Computed values

Q: What does PBEsol give for ordered Si₀.₂₅Ge₀.₇₅ (P6̄m2) (+1% [11̄00] uniaxial strain)?
A: The mean transverse strain ε_trans is -0.195 %.

Measurements on CuS (P63/mmc) find a highest zone-centre phonon of 475 cm⁻¹ (film, Raman spectroscopy).
Task: estimate the PET-OMAD-S (machine-learned potential) result for CuS (P42/mmc) (remark: without LO-TO splitting).
Answer: highest-frequency Γ mode without LO–TO splitting 346 cm-1